| crystal | space group | method | result | experimental value |
|---|---|---|---|---|
| AgNO3 | R-3c | r2SCAN | volume 13.1 Å³/atom | AgNO3 (Pbca): volume = 12.97 Å³/atom (diffraction) |
| PuAcNa2Te4 | P2/m | r2SCAN+rVV10 shifted to the HSE06 gap | refractive index at 589 nm (nearly perpendicular to the bc plane) 2.56; refractive index at 589 nm (at 6° from c) 2.81; refractive index at 589 nm (along b) 2.82 | - |
| AuRb6I2Br3 | C2/m | r2SCAN+rVV10 | energy above hull 27 meV/atom; cohesive energy 2.92 eV/atom; density 3.87 g/cm³; formation energy with spin-orbit coupling -1.561 eV/atom | - |
| AuRhFe | Cmcm | r2SCAN | sizes of spin moments (with spin-orbit coupling, Fe) 3.31 μB; sizes of spin moments (with spin-orbit coupling, Rh) 0.83 μB; net spin moment (with spin-orbit coupling) 4.11 μB per formula unit | - |
| Al7Ag12Sc2 | P-3 | r2SCAN | field gradient Vzz (Sc) -1.93 ×10²¹ V/m²; field gradient's asymmetry (Sc) 0.00; quadrupole coupling size (Sc) 10.3 MHz; highest NQR line (Sc) 2.20 MHz | - |
| Cu3Au4 | I4/mmm | r2SCAN | formation energy -0.03 eV/atom | - |
| CrMo2Ti | F-43m | r2SCAN | permittivity at 633 nm (ε1) 0.72; permittivity at 633 nm (ε2) 32 | - |
| Zr3C2 | P-3m1 | r2SCAN | shear modulus 55.2 GPa; Young's modulus 147 GPa; Poisson ratio 0.33; density 6.28 g/cm³; hydrostatic bulk modulus 144 GPa; universal anisotropy index 6.4 | - |